When K2Ni3MnF12 [R-3m] is calculated with PBE+U, the largest spin moment on one atom is 3.080 μB.

When monoclinic ZnMnPO5 [C2/c, #15] is calculated with r2SCAN, the largest spin moment on one atom is 3.780 μB.

When orthorhombic RbNiGaF6 [Imma, #74] is calculated with r2SCAN, the largest spin moment on one atom is 1.760 μB.

When trigonal NiVOF5 [P3_2, #145] is calculated with r2SCAN, the largest spin moment on one atom is 1.760 μB.

When orthorhombic Ca3Mn2O7 [Cmcm, #63] is calculated with B3LYP, the largest spin moment on one atom is 2.776 μB.

When CoPbGe2O7 [Cmcm] is calculated with PBE+U, the largest spin moment on one atom is 3.110 μB.

When monoclinic CuCrO3 [Cc, #9] is calculated with PBE+U, the largest spin moment on one atom is 2.950 μB.

We ran PBE on Sr2TiMnO6 [Fm-3m] (remark: not the ground state) and found that its largest spin moment on one atom is 2.482 μB.

We ran LDA on cubic La4Al3FeO12 [Im-3m, #229] (-1.2% equibiaxial strain in (001)) and found that its largest spin moment on one atom is 4.040 μB.

When trigonal Gd2O3 [P-3m1, #164] (fixed La2O3 cell) is calculated with PBEsol0, the largest spin moment on one atom is 6.859 μB.

When orthorhombic LaCrO3 (antiferromagnetic order between adjacent (010) planes) is calculated with PBE+U, the largest spin moment on one atom is 2.748 μB. Experimentally, LaCrO3 (Pnma) has an ordered moment of 2.8 μB (powder, for Cr, neutron diffraction).

We ran PBEsol+U on SrTi3O6 [P4/mmm] and found that its largest spin moment on one atom is 1.742 μB.